Formula, Space group, Case, Method, Remark, Result, experimental value
tetragonal Ni₂SSe, P4₂/mcm, -, PET-OMat-S (machine-learned potential), -, energy relative to the P-4m2 order -4.869 meV/atom, -
T′-La2CuO4, I4/mmm, -, DFT-r2SCAN, -, volume 14.3 Å³/atom, La2CuO4 (Cmce): volume = 13.58 Å³/atom (diffraction)
monoclinic CoSe₂, C2/m, pressure: 9 GPa, HISS, -, density of states within about 0.2 eV of the Fermi level 0.136 states/eV per atom, -
trigonal Lu₃PBi₂, P-3m1, (0001) plane strained biaxially by -1.5%, DFT-r2SCAN, -, volume 26.1 Å³/atom, -
orthorhombic CClF₃, Cmc2₁, -, SevenNet-l3i5+D3(BJ) (machine-learned potential), -, energy of formation -1.49 eV/atom, -
tetragonal Li₂RaGeSe₄, I-42m, -, DFT-HSE06, -, energy of formation -1.27 eV/atom, -
tetragonal BiPOS₂, P4/nmm, pressure: 3 GPa, r²SCAN+D3(BJ), -, change in volume -4.006 %, -
trigonal Al₂Ga₂N₃As, P3m1, uniaxially strained by -3.6% along [0001], LAK, -, density of states within about 0.2 eV of the Fermi level 0.054 states/eV per atom, -
Pb3SnSe2Te2, R3m, -, DFT-r2SCAN, -, lattice constant a 4.466 Å; lattice constant c 43.75 Å; density 7.603 g/cm³; mean distance to the nearest neighbour 3.133 Å, -
hexagonal Mg₃Y₃RhCuZn, P-62c, -, GAM, doubtful: it includes the strain energy of another functional's geometry, energy relative to the P-6 order 13.90 meV/atom, -
rhombohedral Al₄SnSe₈, R3m, -, DFT-r2SCAN, doubtful: the gap is so narrow that the bands may be inverted, mean electron mass 0.20 m_e, -
Au3PSe4, Pmn21, -, DFT-PBEsol, without LO-TO splitting, top optical phonon 355 cm-1, -
trigonal Ba₂NiAg₃Si₂, P3m1, -, optB86b-vdW, doubtful: it includes the strain energy of another functional's geometry, energy of formation -0.20 eV/atom, -
tetragonal TiW₂Cu, P4mm, -, EAM (force field), doubtful: it relaxed to a cell whose proportions differ from the given one's by over 8%; without LO-TO splitting, top optical phonon 258 cm-1, -
monoclinic In₄AlPAs₄, Cm, -, SevenNet-l3i5+D3(BJ) (machine-learned potential), -, elastic Debye temperature 248.8 K, -
orthorhombic USSe, Pnma, uniaxially strained by +1% along [100], DFT-HSE06, -, largest spin moment on one atom 1.914 μB, -
trigonal H₈TiN₂F₆, P-3m1, pressure: 3 GPa, rev-vdW-DF2, -, volume 7.7 Å³/atom, H8TiN2F6 (P-3m1) at ambient pressure: volume = 8.39 Å³/atom (diffraction)
monoclinic C₆H₈Cl₂N₂Ni, P2/c, pressure: 6 GPa, r²SCAN+rVV10, -, calculated smallest direct gap 1.051 eV, -
tetragonal Rh₄Cu₂In₂BC, I4/mmm, -, vdW-DF-C09, doubtful: it includes the strain energy of another functional's geometry, energy of formation -0.12 eV/atom, -
monoclinic SrMg₃PbN₄, Cm, -, DFT-HSE06, -, calculated smallest direct gap 1.359 eV, -
CO2, Pnma, -, HSE06+D3, -, calculated band gap 8.37 eV, -
monoclinic Sr₂CrSbO₆, C2/m, FM configuration, DFT-r2SCAN, -, largest spin moment on one atom 2.807 μB, "Sr2CrSbO6 (P-1): ordered moment = 2.368 μB (for Cr, 2 K, neutron powder diffraction)"
tetragonal Y₂Cu₂In, P4/mbm, "ε = +2.4% along [110], all other strain components zero", optB88-vdW, -, density of states within about 0.2 eV of the Fermi level 0.807 states/eV per atom, -
hexagonal PbO, P6₃mc, -, DFT (LDA), -, calculated smallest direct gap 1.810 eV, "PbO (P4/nmm): smallest direct gap = 2.84 eV (300 K, optical absorption)"
trigonal RbLiGeF₆, P312, (11-20) plane strained biaxially by +2%, PBEsol+D3, -, "energy relative to the unstrained cell 1.634 meV/atom; mean in-plane stress, positive in tension 0.851 GPa", -
ZnCuSn2O6, R3, -, rMS-RPBEl, doubtful: it includes the strain energy of another functional's geometry, energy of formation -1.12 eV/atom, -
W2MoSe6, P-6m2, +0.75% biaxial strain in the (0001) plane, GFN1-xTB (tight binding), doubtful: it relaxed to a cell whose proportions differ from the given one's by over 8%, volume 19.9 Å³/atom, -
rhombohedral MgCdZn₂S₄, R3m, -, DFT-r2SCAN, -, volume 21.7 Å³/atom, -
tetragonal H₄Pb₂CuO₄I₂, P4mm, -, evGW@r²SCAN, -, median energy of the optical transitions 10.54 eV, -
cubic LiZrRhGe, F-43m, -, vdW-DF-C09, -, hole mass (harmonic mean over directions) 0.928 m_e; shear modulus (Hill average) 70.43 GPa; Young's modulus (Hill average) 181.9 GPa; elastic constant C11 199.1 GPa; elastic constant C12 118.7 GPa, -
C8H6O4S2W, P-1, -, rVV10, -, volume 13.2 Å³/atom, "volume = 13.60 Å³/atom (100 K, diffraction)"
monoclinic C₇H₆N₂, P2₁, pressure: 1.5 GPa, HSE06+D3, -, calculated band gap 4.25 eV, -